Computed values

| crystal | space group | case | functional | volume [Å³/atom] | expt. |
|---|---|---|---|---|---|
| InAlNbSe5 | P-1 | - | r2SCAN+rVV10 | 24.3 | - |
| Rh<sub>3</sub>Te<sub>8</sub> | R-3, rhombohedral | - | r²SCAN | 25.0 | - |
| bismuth trioxide (Bi<sub>2</sub>O<sub>3</sub>) | P-1, triclinic | no spin | r2SCAN+rVV10 | 16.3 | Bi2O3 (P-421c): volume 16.91 Å³/atom (diffraction) |
| Ti<sub>2</sub>Ni<sub>3</sub>As<sub>4</sub> | Pm, monoclinic | - | r2SCAN+rVV10 | 14.5 | - |
| CrTh4O8 | P-4 | - | r²SCAN | 15.0 | - |
| GaTi<sub>3</sub>O<sub>6</sub> | P6<sub>3</sub>/mcm, hexagonal | - | r2SCAN+U | 14.6 | - |
| TaNF<sub>2</sub> | Pnma, orthorhombic | - | r2SCAN+rVV10 | 12.8 | - |
| MgFeV<sub>4</sub>O<sub>12</sub> | P2/m, monoclinic | - | r2SCAN+U | 11.3 | - |